Calculated properties

Si$_6$CGe$_5$ [P3m1, trigonal], +1.5% biaxial strain in the (0001) plane by DFT-PBEsol (remark: doubtful) -> E$_{strained}$ − E$_{unstrained}$ 5.024 meV per atom
omeiite (OsAs$_2$) [Pnnm, orthorhombic], +1.5% biaxial strain in the (010) plane, other dimensions held by MACE-MPA-0 (machine-learned potential) (remark: without LO-TO splitting) -> highest-frequency Γ mode without LO–TO splitting 283 cm⁻¹
Cs$_6$OBr$_4$ [R$\bar{3}$c, rhombohedral] by HSE06@PBE -> computed energy band gap 3.2 eV
V$_6$O$_{13}$ [C2/m, monoclinic] by DFT (LDA) -> magnetization M 0.2 μB/atom
CuAlO2 [P4mm] by DFT (LDA) -> computed energy band gap 0.0 eV
BiTaTe$_2$Se$_2$, 2D sheet by DFT (LDA) (remark: doubtful) -> DOS near E$_F$ (about ±0.2 eV) 0.294 states/eV per atom
In2Ga3Al3N8 [Pm], +1% biaxial strain in the (100) plane, other dimensions held by DFT-PBEsol -> mean NN distance 1.948 angstrom, shortest In–neighbor distance in the first coordination shell 2.098 angstrom, maximum distance from In to its first-shell neighbors 2.169 angstrom
Fe$_3$Sn [Pm$\bar{3}$m, cubic], on the lattice of Fe3Ga by revTPSS -> magnetization M 1.6 μB/atom; vs experiment: unstrained Fe3Sn (P63/mmc): saturation moment per atom = 1.7 μB (single crystal, 2 K, SQUID magnetometry)
GaAl$_6$N$_7$ [R3m, rhombohedral] by DFT-PBEsol -> hole effective mass m$_h$* harmonically averaged over directions 0.724 m₀
Ni2AsBr [P-4m2], +2.4% uniaxial strain along [100] by MACE-MPA-0 (machine-learned potential) -> E$_{strained}$ − E$_{unstrained}$ 1.977 meV per atom, σ$_{uniaxial}$ (tensile > 0) 1.375 GPa
HfSi$_3$C$_2$Ge$_2$ [P3m1, trigonal], at 4 GPa by PW91 -> computed energy band gap 0.0 eV
Na$_3$AgO [Pm$\bar{3}$m, cubic], -2.4% biaxial strain in the (001) plane by DFT (LDA) (remark: without LO-TO splitting) -> highest-frequency Γ mode without LO–TO splitting 441 cm⁻¹
KBaAu$_2$Al$_2$ [Cm, monoclinic] by DFT-PBE -> DOS near E$_F$ (about ±0.2 eV) 0.406 states/eV per atom
InGa$_2$AlS$_6$ [R3, rhombohedral] by SevenNet-0 (machine-learned potential) -> min. optical phonon freq. at Γ (imag. as negative) 48.71 cm⁻¹
BaMnO$_3$ [P6$_3$mc, hexagonal] by WC -> magnetization M 0.6 μB/atom
B2 AuY [Pm$\bar{3}$m, cubic] by DFT-PBEsol -> calculated density 10.63 g/cm^3, mean NN distance 3.072 angstrom, lattice parameter a 3.548 angstrom, ⟨d$_{NN}$⟩ (Y site, 8-fold coordination) 3.072 angstrom; vs experiment: a = 3.559 Å (CsCl type, 298 K)